Cd4S2SeTe (space group No. 160), +0.75% uniaxial strain along [1-100]
functional: PET-OMAD-S (machine-learned potential)
remark: without LO-TO splitting
highest-frequency Γ mode without LO–TO splitting: 286 cm-1

Ta8AlGaGe2 (space group No. 89)
functional: vdW-DF2
volume per atom: 18.0 Å^3/atom

Cd3Hg2S4Te (space group No. 44), +1.5% biaxial strain in the (100) plane
functional: HISS+SOC
calculated band gap E_g: 0.79 eV

CaMg2NAs (space group No. 123)
functional: PET-OMat-S+D3(BJ) (machine-learned potential)
lowest zone-center optical phonon frequency (negative if imaginary): -47.90 cm-1

LiCd2GaS4 (space group No. 121)
functional: r2SCAN
m_e*: 0.23 m₀

Ba2IrO4 (space group No. 139), +1.2% shear strain between [100] and [001]
functional: optB88-vdW
average DOS within approximately ±0.2 eV of the Fermi level: 0.565 states/eV per atom
strain energy: 0.283 meV per atom
σ_shear: 0.512 GPa

Rh2ZnGe (space group Fm-3m)
functional: rSCAN
volume per atom: 13.5 Å^3/atom

Pt10SiGe (space group P-1)
functional: HSE12
calculated band gap E_g: 0.00 eV

Al3GaInN5 (space group No. 44), on the lattice of Sc3GaInN5
functional: HSE06
calculated band gap E_g: 2.06 eV

InGa2Al3Sb6 (space group No. 156), +2% biaxial strain in the (11-20) plane, other dimensions held
functional: PET-MAD-S 1.6+D3(BJ) (machine-learned potential)
strain energy: 8.512 meV per atom
average in-plane stress (tensile positive): 2.208 GPa

HfSnO4 (space group No. 31)
functional: DSH
calculated minimum direct energy gap: 3.459 eV

Mn6Al2GaSi3 (space group Immm)
functional: r2SCAN
volume per atom: 12.4 Å^3/atom

LaPdAg2 (space group No. 160)
functional: r²SCAN+D3(BJ)-ATM
E_f: -0.37 eV per atom

BaAlSnH (space group No. 156)
functional: HSE06
volume per atom: 24.3 Å^3/atom

Zr3N2 (space group No. 166)
functional: SCAN+rVV10
remark: doubtful: the average over energy may be far from the value at the Fermi level itself, and can even change the other way
average DOS within approximately ±0.2 eV of the Fermi level: 0.439 states/eV per atom

Al3BP3Sb (space group P3m1), at 2 GPa
functional: HSE06
remark: without LO-TO splitting
highest-frequency Γ mode without LO–TO splitting: 605 cm-1

In3Ga2P3Sb2 (space group No. 160), +2% uniaxial strain along [1-100]
functional: PBEsol0+SOC
strain energy: 3.553 meV per atom
stress along the uniaxial loading direction (positive for tension): 1.933 GPa

WCo3In2 (space group No. 123)
functional: PET-OMat-S (machine-learned potential)
lowest zone-center optical phonon frequency (negative if imaginary): 73.96 cm-1

NbVWSi6 (space group Fmm2)
functional: HSE06
average DOS within approximately ±0.2 eV of the Fermi level: 0.256 states/eV per atom

LiY2AuO2Te2 (space group No. 115), +2.4% uniaxial strain along [100], other dimensions held
functional: HSE06
lowest zone-center optical phonon frequency (negative if imaginary): 29.19 cm-1

TeO3 (space group No. 167), +1.6% uniaxial strain along [0001]
functional: r2SCAN
a-axis length: 4.902 Å
c-axis lattice parameter: 13.27 Å
ρ: 6.336 g/cm3
mean nearest-neighbour distance: 1.917 Å
minimum distance from Te to its nearest neighbors: 1.917 Å
d_max from Te to its first coordination shell: 1.917 Å
experiment: unstrained TeO3 (R-3c): a = 4.9, c = 13.02 Å (powder X-ray diffraction), density 5.07 g/cm³

Al2Te5 (space group No. 87)
functional: LDA
calculated band gap E_g: 1.20 eV

KLi2PO3S (space group No. 8)
functional: PBEsol
isotropic shear modulus μ (Hill approximation): 24.15 GPa
isotropic Young's modulus in the Voigt–Reuss–Hill (VRH) scheme: 58.98 GPa
Hill-averaged Poisson ratio: 0.221
longitudinal wave velocity of the polycrystalline aggregate: 5.265 km s⁻¹
speed of sound (shear waves, polycrystal): 3.150 km s⁻¹

KZrO3 (space group C2/m)
functional: HSEsol+SOC
m_e*: 0.99 m₀

Sn3Ge3S2Te4 (space group Cm)
functional: PET-OMat-S (machine-learned potential)
E_f: -0.22 eV per atom

SrCaTe2 (space group R-3m)
functional: r2SCAN
ρ: 4.524 g/cm3
mean nearest-neighbour distance: 3.249 Å
a-axis length: 4.631 Å
c-axis lattice parameter: 22.70 Å
average of the 6 shortest interatomic distances from the Te site: 3.276 Å

TiVNi (space group No. 107)
functional: PBEsol
incompressibility: 173 GPa

LaPdAs (space group No. 194)
functional: HSE06
E_f: -1.51 eV per atom

SiH3Br (space group No. 36), at 1 GPa
functional: evGW@r²SCAN
calculated band gap E_g: 8.41 eV

Ba2VO4 (space group No. 139), +1% biaxial strain in the (100) plane
functional: HSE06
remark: without LO-TO splitting
highest-frequency Γ mode without LO–TO splitting: 580 cm-1

L12 Pd3Sn (space group Pm-3m)
functional: vdW-DF3-opt1
volume per atom: 15.9 Å^3/atom
experiment: volume 15.71 Å³/atom (diffraction)

ordered Sr0.25Ca0.75S (space group No. 166)
functional: r2SCAN
static dielectric constant: 10.8